Calculated properties

lithium niobium oxide Li4NbO4 (space group I4/m), +1% uniaxial strain along [100]
functional: PBE
lattice constant c: 3.288 Å
density: 3.126 g/cm³
mean distance to the nearest neighbour: 1.947 Å
shortest distance from O to its first shell of neighbours: 1.943 Å
longest distance from O to its first shell of neighbours: 2.081 Å
mean transverse strain: -0.322 %

In4NAsSb2 (space group R3m)
functional: MACE-MPA-0 (machine-learned potential)
formation energy: 0.11 eV per atom

NbSiCSn (space group P3m1)
functional: PBE
density: 6.095 g/cm³
mean distance to the nearest neighbour: 2.224 Å
lattice constant a: 3.198 Å
lattice constant c: 15.49 Å
mean distance from the Nb site to its first shell of neighbours: 2.648 Å

wurtzite GaAs, -2.25% uniaxial strain along [11-20], other dimensions held
functional: bond-order (force field)
remark: without LO-TO splitting
highest zone-center phonon frequency: 318 cm⁻¹
expt.: GaAs (P63mc): highest zone-centre phonon = 267 cm⁻¹ (nanostructure, Raman scattering at room temperature)

magnesium zinc oxide MgZn2O3 (space group Cm), +1% uniaxial strain along [010]
functional: PBE
mean electron effective mass: 0.22 electron masses

Ta3PbS6 (space group P63/mcm)
functional: MACE-MPA-0 (machine-learned potential)
lowest optical phonon at the zone centre (negative if imaginary): 25.76 cm⁻¹

SiC (space group P3m1)
functional: r2SCAN
theoretical band gap: 0.83 eV
expt.: SiC (4H, P63mc): band gap = 3.26 eV (300 K)

gallium aluminum phosphide GaAl2P3 (space group Cc)
functional: PBE
lattice constant a: 6.744 Å
lattice constant b: 11.68 Å
lattice constant c: 6.744 Å
density: 2.873 g/cm³
mean distance to the nearest neighbour: 2.383 Å
β of the conventional cell: 109.5 °

rutile-type ZrO2, -0.5% biaxial strain in the (001) plane
functional: PBEsol
energy relative to the unstrained cell: 0.812 meV/atom
mean in-plane stress, positive in tension: -1.717 GPa

MoReS2Se2 (space group P3m1)
functional: r2SCAN+rVV10
formation energy: -0.57 eV per atom

indium hafnium tantalum silicide In2HfTaSi2 (space group P-3m1)
functional: SevenNet-0 (machine-learned potential)
volume: 19.0 Å³ per atom

zirconium cobalt hydride ZrCoH3 (space group Cmcm)
functional: PBE
net magnetic moment: 0.14 μB per atom

Hf3NbN4 (space group C2/m)
functional: PBE
density of states within about 0.2 eV of the Fermi level: 0.316 states/eV per atom

barium manganese germanide BaMnGe (space group P4/nmm), -2.4% biaxial strain in the (001) plane, other dimensions held
functional: PBE
mean distance to the nearest neighbour: 2.794 Å
shortest distance from Mn to its first shell of neighbours: 2.537 Å
longest distance from Mn to its first shell of neighbours: 2.537 Å

In4AsP3 (space group Cc)
functional: PBE
energy relative to the Cm order with 42% unlike pairs: -0.555 meV/atom

niobium molybdenum nitride NbMoN2 (space group P3m1)
functional: SevenNet-l3i5 (machine-learned potential)
shear modulus (Hill average): 116.7 GPa
Young's modulus (Hill average): 312.4 GPa
elastic constant C11: 456.5 GPa
elastic constant C12: 257.4 GPa
elastic constant C13: 202.0 GPa
elastic constant C33: 680.1 GPa

gray antimony (Sb), +0.75% biaxial strain in the (0001) plane
functional: PW91
remark: doubtful
density of states within about 0.2 eV of the Fermi level: 0.078 states/eV per atom

Zn4SSe2Te (space group I-4), +1.5% uniaxial strain along [100]
functional: PET-OMAD-S (machine-learned potential)
energy relative to the unstrained cell: 0.747 meV/atom
uniaxial stress, positive in tension: 0.720 GPa

intermetallic Ag5NiSn2 (space group Pmm2), at 9 GPa
functional: LDA
longest distance from Sn to its first shell of neighbours: 2.930 Å
change in volume: -5.925 %

barium zirconium titanium oxide Ba3ZrTi2O9 (space group P4mm)
functional: PBE
theoretical smallest direct gap: 2.051 eV

indium aluminum gallium oxide In2AlGaO6 (space group Cm)
functional: MACE-MPA-0 (machine-learned potential)
formation energy: -2.15 eV per atom

MgZn5O6 (space group P-4m2), +0.75% uniaxial strain along [100]
functional: PBE+D3
theoretical smallest direct gap: 0.937 eV

Ge3SiO8 (space group C2/m)
functional: LAK
mean electron effective mass: 0.31 electron masses

In3P2Sb (space group Imm2)
functional: PBE+D3(BJ)
volume: 28.7 Å³ per atom